Calculated properties

When K5Na3O4 (P-42m) is calculated with DFT-HSE06, the atomic volume is 18.8 Å³ per atom.
When KVF<sub>6</sub> (potassium hexafluorovanadate(V)) (R-3m, rhombohedral) is calculated with PBE+U, the atomic volume is 15.8 Å³ per atom.
We ran DFT-r2SCAN on the Zr-Rh-Ir-Al compound Zr<sub>3</sub>RhIr<sub>2</sub>Al<sub>3</sub> (P-62m, hexagonal) and found that its atomic volume is 17.3 Å³ per atom.
When AlBO<sub>3</sub> (aluminium orthoborate) (P2<sub>1</sub>/c, monoclinic) is calculated with r2SCAN0, the atomic volume is 7.6 Å³ per atom. When AlBO3 (R-3c) is measured, the volume is 7.91 Å³/atom (diffraction).
When LuCrVO<sub>7</sub> (lutetium chromium vanadium oxide) (R3, rhombohedral) is calculated with r2SCAN+U, the atomic volume is 19.6 Å³ per atom.
We ran DFT-r2SCAN on Pr<sub>2</sub>Fe<sub>3</sub>Co<sub>6</sub>Si<sub>9</sub> (praseodymium iron cobalt silicide) (I4/mmm, tetragonal) and found that its atomic volume is 12.8 Å³ per atom.
We ran r2SCAN+rVV10 on Ra4CrSe5 (P4/nmm) and found that its atomic volume is 35.1 Å³ per atom.
We ran r2SCAN+rVV10 on TlInF6 (R-3) and found that its atomic volume is 14.4 Å³ per atom.
When vacancy-ordered double perovskite cesium hexabromotellurate(IV) is calculated with DFT-r2SCAN, the atomic volume is 37.7 Å³ per atom. In the lab, it shows a volume of 35.71 Å³/atom (diffraction).
We ran DFT-r2SCAN on CaPt<sub>3</sub>GeB (P6/mmm, hexagonal) (nonmagnetic calculation) and found that its atomic volume is 16.2 Å³ per atom.
We ran r2SCAN+rVV10 on Te<sub>15</sub>Br<sub>2</sub>Cl<sub>2</sub> (C2, monoclinic) and found that its atomic volume is 36.2 Å³ per atom.
We ran DFT-r2SCAN on CaCd(SeO<sub>3</sub>)<sub>2</sub> (R-3, rhombohedral) and found that its atomic volume is 14.2 Å³ per atom.
We ran DFT-r2SCAN on CaNb<sub>2</sub>N<sub>2</sub> (calcium niobium nitride) (P-3m1, trigonal) and found that its atomic volume is 13.8 Å³ per atom.
We ran r2SCAN+U on LiMn<sub>2</sub>AsO<sub>6</sub> (R3, rhombohedral) and found that its atomic volume is 10.0 Å³ per atom.
When SrBiRuO<sub>6</sub> (strontium bismuth ruthenium oxide) (P-31m, trigonal) is calculated with DFT-r2SCAN, the atomic volume is 14.8 Å³ per atom.
When the Pr-Pt compound PrPt (Cmcm, orthorhombic) is calculated with DFT-r2SCAN, the atomic volume is 24.6 Å³ per atom.
We ran DFT-r2SCAN on YbIr<sub>3</sub>B<sub>2</sub> (ytterbium iridium boride) (P6/mmm, hexagonal) and found that its atomic volume is 13.2 Å³ per atom.
We ran r2SCAN+rVV10 on HgSi<sub>2</sub>O<sub>4</sub> (P6/mmm, hexagonal) and found that its atomic volume is 15.3 Å³ per atom.
When the Th-Nb-Sn compound Th<sub>3</sub>NbSn<sub>5</sub> (P6<sub>3</sub>/mcm, hexagonal) is calculated with DFT-r2SCAN, the atomic volume is 26.7 Å³ per atom.
When MnO (manganous oxide) (P2<sub>1</sub>/c, monoclinic) is calculated with r2SCAN+U, the atomic volume is 13.9 Å³ per atom. As measured, MnO (Fm-3m) has a volume of 10.97 Å³/atom (diffraction).
When SrCoRhSi<sub>2</sub> (strontium cobalt rhodium silicide) (I-4m2, tetragonal) is calculated with DFT-r2SCAN, the atomic volume is 17.3 Å³ per atom.
When U<sub>2</sub>IrGe<sub>2</sub> (uranium iridium germanide) (C2/m, monoclinic) (nonmagnetic calculation) is calculated with DFT-r2SCAN, the atomic volume is 19.7 Å³ per atom.
When La2TeI2 (R-3m) is calculated with r2SCAN+D3, the atomic volume is 38.7 Å³ per atom.
We ran DFT-HSE06 on CsNa<sub>9</sub>Lu<sub>10</sub>O<sub>20</sub> (cesium sodium lutetium oxide) (I-4, tetragonal) and found that its atomic volume is 13.4 Å³ per atom.